GGA-PBEsol gives a 2D slab of SnO (tin(II) oxide) a calculated bandgap of 3.0 eV.
PBE0@PBE predicts that high quartz (silicon(IV) oxide) (-1.5% biaxial strain in the (0001) plane) has a calculated bandgap of 8.2 eV. Experimentally, unstrained SiO2 (amorphous, fused silica) has a band gap of 9.0 eV (298 K).
B3LYP predicts that LaLuO3 (lanthanum lutetium oxide) (P3m1) (on the lattice of YLuO3) has a calculated bandgap of 6.1 eV. Experiment gives LaLuO3 (Pnma) an optical gap of 5.6 eV (at an unstated temperature, on a single crystal).
GW (G₀W₀@PBE) predicts that InGa2ScN4 (P3m1) has a calculated bandgap of 2.0 eV.
LDA predicts that Ge2SiN4 (Imma) (+1.8% shear strain between [001] and [100]) has a calculated bandgap of 2.2 eV.
HSEsol gives Li2O (Pn-3m) a calculated bandgap of 4.1 eV. As measured, Li2O (Fm-3m) has a band gap of 8.0 eV (single crystal).
revPBE predicts that HfRuMoN3 (I4mm) has a calculated bandgap of 0.0 eV.
GFN1-xTB (tight binding) gives a 2D slab of W2Se3S (+2.4% biaxial strain in its plane) a calculated bandgap of 1.7 eV.